First-principles data

formula; symmetry; case; functional; remark; computed band gap [eV]; measured
Cd2ClI5Mn; Cm; uniaxial [100] strain of +1.5%; DFT-HSE06; -; 3.05; -
intermetallic PdAgZn; I4mm; -; DFT (LDA); -; 0.00; -
strontium yttrium ruthenium germanide (SrYRu2Ge2); P4mm; using the SrCaRu2Ge2 cell parameters; DFT-PBEsol; -; 0.00; -
ordered In0.25Al0.75Sb; R3m; using the GaAl3Sb4 cell parameters; r2SCAN+D4; -; 1.12; -
barium titanium oxide (Ba3Ti2O7); Fmm2; -; DFT-HSE06; -; 3.70; -
SiTe2; C2/c; -; SCAN0; -; 1.74; -
Ba2Br5; Ibam; -; DFT-HSE06; -; 0.00; -
ordered VI0.25Br1.75; P3m1; -; DFT (LDA); not the ground state; 0.69; -
alpha-Ga2O3; -; uniaxial [1-100] strain of +4.5%; r2SCAN+D4; -; 3.27; unstrained Ga2O3 (α, corundum, R-3c): band gap = 5.1 eV
Y2GeBrCl; C2/m; -; rVV10; doubtful: the gap is so narrow that the bands may be crossed or inverted; 0.06; -
calcium magnesium carbide (Ca3MgC8); Immm; -; DFT-HSE06; -; 3.17; -
As3Ga7Sb4; R3m; -; r2SCAN0+SOC; -; 0.57; -
Ca2ThS4; Cmmm; -3% uniaxial strain along [001]; DFT-HSE06; -; 3.29; -
Hg2Pb2SeTe3; R-3m; -; DFT (LDA); -; 0.00; -
intermetallic V2Al3; C2/m; -; r2SCAN+SOC; -; 0.00; -
yttrium chromium fluoride (YCrF6); R-3; -; r2SCAN+rVV10; -; 3.49; -
YScNi4Ga2; P-6m2; -; AM05; -; 0.00; -
BiMg2P3Si2; C2; -; DFT-r2SCAN; -; 1.13; -
mercury oxide (HgO); Pm-3n; using the CdO cell parameters; DFT-HSE06; doubtful: the k-mesh, or the interpolation on it, may be too coarse; 0.16; unstrained HgO (Pnma): band gap = 1.9 eV (powder)
cesium rubidium lithium selenide (CsRbLi2Se2); P4mm; using the CsRbLi2S2 cell parameters; GW (G0W0@HSE06); -; 4.44; -
Fe4GeSi3Y2; Amm2; -; DFT-HSE06; -; 0.00; -
potassium barium tin iodide (K2BaSnI6); R3; uniaxial [11-20] strain of +1.6%; r2SCAN+D3(BJ)+SOC; -; 2.96; -
AgAuZnSiTe4; I-4; -; DFT-HSE06; -; 0.63; -
Na5CuO4; C2/m; -; DFT-HSE06; -; 2.43; -
MoGe; P4/nmm; -; DFT (LDA); -; 0.00; -
ordered GaP0.75As0.25; P3m1; -0.5% biaxial strain parallel to (11-20); DFT-r2SCAN; -; 1.35; GaP0.75As0.25 (alloy, F-43m): band gap = 2.12 eV (300 K, indirect, single-crystal epitaxial film, optical measurement)
magnesium zinc oxide (Mg5ZnO6); P-3m1; at a pressure of 20 GPa; DSH; -; 7.99; -
GeP4SnZn2; I-4; -; revPBE0; -; 2.58; -
BeMg3S2SeTe; Cm; uniaxial [010] strain of -1.6%; DFT-r2SCAN; -; 3.05; -
barium zirconium lead oxide (Ba2ZrPbO6); Fm-3m; uniaxial [111] strain of +0.5%; DFT-PBEsol; -; 2.34; -
F6SbSc; C2/m; using the InSbF6 cell parameters; DFT-HSE06; -; 5.64; -
tin fluoride (SnF3); Fm-3m; -; DFT-r2SCAN; -; 3.38; -